DFT results

| crystal | symmetry | system | method | remark | result | expt. |
|---|---|---|---|---|---|---|
| Zr3S4Te2 | P-3m1 | +1% biaxial strain in the (0001) plane | rVV10 | without LO-TO splitting | maximum zone-center phonon frequency (no LO-TO splitting) 297 1/cm | - |
| paraelectric BaAl2O4 | - | - | PET-MAD-S 1.6+D3(BJ) (machine-learned potential) | doubtful: the result may have an error that comes from the set-up or the analysis; without LO-TO splitting | maximum zone-center phonon frequency (no LO-TO splitting) 968 1/cm | - |
| VRuIrPt | Pmmm | - | HSE06 | doubtful: it includes the strain energy of another functional's geometry | E_form -0.50 eV atom⁻¹ | - |
| Mg3Hf2ZrPd6 | Immm | - | HISS | - | cell volume per atom 17.1 Å³ per atom | - |
| Hf5BN4 | I4/m | - | r2SCAN+rVV10+SOC | - | E_form -1.79 eV atom⁻¹ | - |
| Ga5P2Sb3 | I-4m2 | - | HSEsol | - | cell volume per atom 24.6 Å³ per atom | - |
| Cu3N | P6_322 | - | vdW-DF-C09 | - | E_form 0.25 eV atom⁻¹ | Cu3N (Pm-3m): formation enthalpy 75 kJ/mol (298 K) |
| Ga3In2P4Sb | Cm | - | SevenNet-0 (machine-learned potential) | - | G_Hill 22.51 GPa; Hill Young's modulus EH 59.50 GPa; νH 0.322; estimated Vickers hardness (empirical correlation) 3.399 GPa; longitudinal wave speed cL in a polycrystal 4.293 km s⁻¹; aggregate shear-wave velocity VS 2.201 km s⁻¹ | - |
| CaIr2B2 | Fddd | - | r2SCAN | - | calculated density 10.12 g/cm³; average nearest-neighbor distance 2.252 Å; lattice parameter a 5.946 Å; cell length b 9.244 Å; cell parameter along the c axis 10.66 Å; average nearest-neighbor distance at the 24-coordinate Ca site 3.353 Å | a = 5.877, b = 9.257, c = 10.727 Å (diffraction, on the paper's own axes) |
| Nb4Li3 | P6/mmm | - | vdW-DF-cx | doubtful: it includes the strain energy of another functional's geometry | E_form 0.48 eV atom⁻¹ | - |
| CdZn6S7 | R3m | - | PBEsol | - | minimum optical phonon frequency ω_min at the Γ point (imaginary modes negative) 31.87 1/cm; average high-frequency dielectric constant 6.173; directionally averaged long-wavelength refractive index 2.485; linear birefringence (e-ray index minus o-ray index) 0.018 | - |
| Ba3In2O6 | I4/mmm | biaxially strained by -1% in the (110) plane | BEEF-vdW | - | cell volume per atom 17.9 Å³ per atom | unstrained Ba3In2O6 (I4/mmm): volume 17.29 Å³/atom (diffraction) |
| Pb3Sn2Se4Te | R3m | +2.25% shear deformation between [0001] and [1-100] | LAK | - | calculated Eg^dir 0.621 eV | - |
| Mo3W2Ru | P4/mmm | - | SevenNet-0 (machine-learned potential) | - | cell volume per atom 15.8 Å³ per atom | - |
| CdZn3SeTe3 | Amm2 | - | r2SCAN | - | cell volume per atom 28.7 Å³ per atom | - |
| Pb3GeS4 | R-3m | - | HSE06 | - | cell volume per atom 24.8 Å³ per atom | - |
| MoPtAl2 | P4/mmm | - | HISS | doubtful: differences from other cells or methods may come from unequal k-meshes, smearings or other settings | C44 81.23 GPa | - |
| WRuPtNi | I-4m2 | - | HSE06 | - | cell volume per atom 13.6 Å³ per atom | - |
| MgGeN2 | P6_3/mmc | - | SCAN | - | hole eff. mass (directional harmonic avg.) 1.086 m₀ | - |
| Pd2Cu2Sn | I4mm | lattice parameters set to Au2Cu2Sn values | HISS | - | DOS near EF (about ±0.2 eV) 0.261 states/eV per atom | - |
| LaYGa2Si2 | P-3m1 | - | HSE06 | doubtful: it includes the strain energy of another functional's geometry | E_form -0.75 eV atom⁻¹ | - |
| La6MoSe12 | R-3 | - | PBEsol+DMFT | - | calculated band gap 0.00 eV | - |
| MoPtNi2 | I4/mmm | - | r2SCAN | - | phonon-limited in-plane resistivity ρab at 300 K 13.19 μΩ·cm; phonon-limited resistivity along the c axis at 300 K 53.91 μΩ·cm; e-ph coupling constant 0.382; electronic mean free path ℓ at 300 K 5.290 nm | - |
| MgPdCuSi | F-43m | - | PBEsol | - | bulk modulus B 132 GPa | - |
| CaCuPtSi2 | I-4m2 | - | HSE12 | without LO-TO splitting | maximum zone-center phonon frequency (no LO-TO splitting) 406 1/cm | - |
| Hf3Ru3BP2 | P-62m | - | PET-OMat-S (machine-learned potential) | without LO-TO splitting | maximum zone-center phonon frequency (no LO-TO splitting) 397 1/cm | - |
| CaAu2AgZn2 | P-3m1 | biaxially strained by -2% in the (0001) plane | HSE06 | without LO-TO splitting | maximum zone-center phonon frequency (no LO-TO splitting) 187 1/cm | - |
| CsRb3Sb2F10 | Amm2 | - | r2SCAN | - | static k value 7.1 | - |
| HfPdIn | P6_3/mmc | - | PBEsol | - | DOS near EF (about ±0.2 eV) 0.533 states/eV per atom; direction-averaged ωp 5.313 eV; intraband plasma frequency ωp (E ∥ ab) 3.437 eV; free-carrier plasma energy in the c direction 7.813 eV; ρ × λ (directional average) 10.78 10⁻¹⁶ Ω m²; ab-plane ρ × λ 23.78 10⁻¹⁶ Ω m² | - |
| Mg2ScPd2 | C2/m | +1.6% uniaxial strain along [001], other dimensions held | r2SCAN | without LO-TO splitting | maximum zone-center phonon frequency (no LO-TO splitting) 274 1/cm | - |
| ZrSn2S4Se2 | Cm | biaxially strained by +0.75% in the (010) plane | LDA | - | calculated band gap 0.31 eV | - |
| AgMn2InTe4 | I-42m | biaxially strained by -1.5% in the (001) plane | PBEsol | - | maximum atom-resolved spin moment 4.073 μB; energy relative to the unstrained structure 1.635 meV/atom; mean in-plane stress σ∥ (positive = tensile) -0.567 GPa | - |